DFT results

| crystal | symmetry | system | method | remark | result | lab value |
|---|---|---|---|---|---|---|
| magnesium cyanamide (MgCN$_{2}$) | R$\bar{3}$m, rhombohedral | - | r2SCAN meta-GGA | - | lattice constant a 3.255 Å; lattice constant c 14.13 Å; density 2.472 g/cm³; mean distance to the nearest neighbour 1.467 Å; shortest distance from N to its first shell of neighbours 1.226 Å; longest distance from N to its first shell of neighbours 1.226 Å | a = 3.273, c = 14.128 Å (powder X-ray diffraction) |
| ordered PtS$_{0.25}$Se$_{1.75}$ | P3m1, trigonal | - | r2SCAN+D3(BJ) | - | lattice constant a 3.705 Å; lattice constant c 20.91 Å; density 9.117 g/cm³; mean distance to the nearest neighbour 2.495 Å | - |
| Mg$_{5}$Pt$_{3}$ | Cmmm, orthorhombic | - | r2SCAN meta-GGA | doubtful: the k-mesh, or the interpolation on it, may be too coarse | lattice constant a 6.981 Å; lattice constant b 8.737 Å; lattice constant c 4.323 Å | - |
| LuInSe$_{2}$ | R3m, rhombohedral | +0.5% isotropic strain within the (0001) plane | HSE06 hybrid DFT | - | lattice constant a 4.072 Å; lattice constant c 23.50 Å; density 6.608 g/cm³; mean distance to the nearest neighbour 2.940 Å; shortest distance from In to its first shell of neighbours 3.273 Å; longest distance from In to its first shell of neighbours 3.364 Å | - |
| CdGaAsS | R3m, rhombohedral | - | r2SCAN meta-GGA | - | lattice constant a 4.049 Å; lattice constant c 20.21 Å; density 5.018 g/cm³; mean distance to the nearest neighbour 2.419 Å | - |
| ordered Ge$_{0.5}$Si$_{0.5}$C | R3m, rhombohedral | under 15 GPa pressure | r2SCAN meta-GGA | - | lattice constant a 3.080 Å; lattice constant c 15.80 Å; density 4.785 g/cm³; mean distance to the nearest neighbour 1.738 Å; shortest distance from Si to its first shell of neighbours 1.883 Å; longest distance from Si to its first shell of neighbours 1.883 Å | - |
| AgCuAl$_{2}$Te$_{4}$ | I$\bar{4}$2m, tetragonal | - | r2SCAN meta-GGA | - | lattice constant a 6.092 Å; lattice constant c 12.47 Å; density 5.279 g/cm³; mean distance to the nearest neighbour 2.618 Å | - |
| thortveitite-type scandium pyrogermanate | - | -0.75% isotropic strain within the (100) plane | HSE06 hybrid DFT | - | lattice constant a 6.585 Å; lattice constant b 8.654 Å; lattice constant c 4.886 Å; density 4.241 g/cm³; mean distance to the nearest neighbour 1.800 Å; shortest distance from Ge to its first shell of neighbours 1.720 Å | - |
| MgInBi | F$\bar{4}$3m, cubic | - | r2SCAN meta-GGA | - | lattice constant a 7.057 Å; density 6.579 g/cm³; mean distance to the nearest neighbour 3.056 Å | - |
| hexagonal Pd$_{2}$Ge | - | - | r2SCAN meta-GGA | - | lattice constant a 6.682 Å; lattice constant c 3.500 Å; density 10.51 g/cm³; mean distance to the nearest neighbour 2.530 Å | a = 6.712, c = 3.408 Å (Fe2P type), density = 10.69 g/cm³ (Fe2P type, X-ray density) |
| CaLaGaSi | Amm2, orthorhombic | - | r2SCAN meta-GGA | - | lattice constant a 4.094 Å; lattice constant b 4.557 Å; lattice constant c 11.15 Å; density 4.418 g/cm³; mean distance to the nearest neighbour 2.860 Å | - |
| ordered Sn$_{0.5}$Si$_{0.5}$O$_{2}$ | Cmmm, orthorhombic | - | r2SCAN meta-GGA | - | lattice constant a 6.254 Å; lattice constant b 6.426 Å; lattice constant c 2.950 Å; density 5.903 g/cm³; mean distance to the nearest neighbour 1.834 Å; shortest distance from Sn to its first shell of neighbours 2.016 Å | - |